Calculated properties

LaScSiZr in Amm2, 1/1 superlattice | r2SCAN | theoretical energy band gap 0.0 eV
CdCu2Ni2Y2Zn in Pm, 1/1 superlattice | PBEsol | theoretical energy band gap 0.0 eV
Al2CoFeIr2Mn2 in P-4m2 | HISS | theoretical energy band gap 0.0 eV
CNTi4 in I-4m2, 1/1 superlattice | LDA | theoretical energy band gap 0.0 eV
Ir10TaTi in Pmma, 2/2 superlattice | PBEsol | theoretical energy band gap 0.0 eV
Co2GeSiTi2 in P2_1/m, 2/2 superlattice | optPBE-vdW | theoretical energy band gap 0.0 eV
AsCuSiTe in R3m | OFR2 | theoretical energy band gap 0.0 eV
Co2Fe3Mn3 in P2_1/m, 2/2 superlattice | HSE06 | theoretical energy band gap 0.0 eV
N2Ru in Pnnm | HSEsol | theoretical energy band gap 0.0 eV
DyO4V in I4_1/amd | HSE06 (remark: doubtful) | theoretical energy band gap 3.9 eV; vs expt.: optical gap = 3.72 eV (roughly, at an unstated temperature, by diffuse reflectance, on a polycrystal)
CoPd6Zn in P-6m2, 1/1 superlattice | optPBE-vdW | theoretical energy band gap 0.0 eV
AgAsIn3SbSe2 in Pm, 2/2 superlattice | M06-SX | theoretical energy band gap 0.2 eV
Ba2Ca2CdMg3 in Cmm2, 2/2 superlattice | HSE06 | theoretical energy band gap 0.0 eV
AlGaTe3 in Imm2, 1 + 1 superlattice | PBEsol | theoretical energy band gap 0.8 eV
Pd2Pt2V in P4/m, 1/1 superlattice | r2SCAN | theoretical energy band gap 0.0 eV
Pt2Ta in Cmcm | MS2 | theoretical energy band gap 0.0 eV